Simulation summary

| Formula | Symmetry | Case | measured | Method | Remark | Ionization potential [eV] |
|---|---|---|---|---|---|---|
| rhombohedral Ca₂AlSbO₆(112̄3) slab | R3̄ | - | - | DFT (r2SCAN) | - | 5.16 |
| hexagonal CsMgBi(0001) slab | P6₃/mmc | - | - | r2SCAN+rVV10 | - | 1.78 |
| hexagonal actinium(III) chloride(101̄0) slab | P6₃/m | - | - | r2SCAN+rVV10 | - | 7.97 |
| rhombohedral MgSi₂C₂(0001) slab | R3̄m | - | - | DFT (r2SCAN) | - | 3.34 |
| orthorhombic Ca₈As₂S₅(130) slab | Cmc2₁ | - | - | DFT (r2SCAN) | - | 3.69 |
| rhombohedral ErGeSe₃(0001) slab | R3̄ | - | - | r2SCAN+rVV10 | 4f levels left out | 6.52 |
| orthorhombic copper metagermanate(001) slab | - | - | - | r2SCAN+U | - | 7.59 |
| RbLiCuAlSnS5 | P2221 | (100) surface | - | DFT (r2SCAN) | - | 2.02 |
| monoclinic MnSn₃O₈(111) slab | P2₁/c | - | - | r2SCAN+rVV10 | - | 7.37 |
| Ba4Pm2Cu5TaO14 | P4/mbm | (100) surface | - | DFT (r2SCAN) | 4f levels left out | 4.92 |
| RbIn3Ga2O8 | R-3m | (0001) surface | - | DFT (r2SCAN) | - | 1.16 |
| orthorhombic PtRuP₈F₂₄(010) slab | Amm2 | - | - | r2SCAN+rVV10 | - | 6.04 |
| orthorhombic LiHf₂N₃(001) slab | Immm | - | - | DFT (r2SCAN) | - | 4.28 |
| monoclinic Li₄Ca₂MgSi₂N₆(201̄) slab | C2/m | - | - | DFT (r2SCAN) | - | 3.59 |
| monoclinic beryllium monosulfide(010) slab | Cc | - | - | DFT (r2SCAN) | - | 6.09 |
| triclinic magnesium metasilicate(011) slab | P1̄ | - | - | DFT (r2SCAN) | - | 7.08 |
| monoclinic La₂SnO(100) slab | P2₁/c | - | - | DFT (r2SCAN) | - | 2.89 |
| monoclinic mercury(II) metavanadate(201) slab | C2/m | - | - | r2SCAN+rVV10 | - | 7.83 |
| cubic Sr₃Al₂F₁₂(100) slab | Ia3̄d | - | - | DFT (r2SCAN) | - | 7.70 |
| orthorhombic indium(II) selenide(101) slab | Pnnm | - | - | r2SCAN+rVV10 | - | 5.51 |
| monoclinic ZnBeSnSiN₄(010) slab | Pc | - | - | DFT (r2SCAN) | - | 5.13 |
| tetragonal K₂HgTe(113) slab | P4/mmm | - | - | DFT (r2SCAN) | - | 3.57 |
| trigonal Ba₃Si₆O₁₂N₂(0001) slab | P3̄ | - | - | DFT (r2SCAN) | - | 4.39 |
| CsLuO2 | P63/mmc | (0001) surface | - | DFT (r2SCAN) | - | 1.75 |
| tetragonal manganese monotelluride(001) slab | P4/nmm | - | MnTe (P63mc): ionisation energy 5 eV (film, UPS work function plus XPS valence-band maximum) | r2SCAN+rVV10 | - | 5.41 |
| anatase-type tin(IV) oxide(101) slab | - | - | SnO2 (P42/mnm): ionisation energy 7.9 eV (valence band maximum relative to vacuum) | DFT (r2SCAN) | - | 7.77 |
| hexagonal RbNbS₂(0001) slab | P6₃/mmc | - | - | DFT (r2SCAN) | - | 2.12 |
| monoclinic niobium(V) oxytriiodide(201̄) slab | C2 | - | - | r2SCAN+rVV10 | - | 5.92 |
| tetragonal TlCu₃O₄(001) slab | P4/mmm | - | - | r2SCAN+U+rVV10 | - | 4.88 |
| orthorhombic Rb₆Cu₃Mn₂TaSe₄S₈(001) slab | Fddd | - | - | DFT (r2SCAN) | - | 4.28 |
| rhombohedral magnesium gallium selenide(0001) slab | R3̄m | - | - | r2SCAN+rVV10 | - | 5.28 |
| orthorhombic CrICl(001) slab | Pmmn | - | - | r2SCAN+rVV10 | - | 5.57 |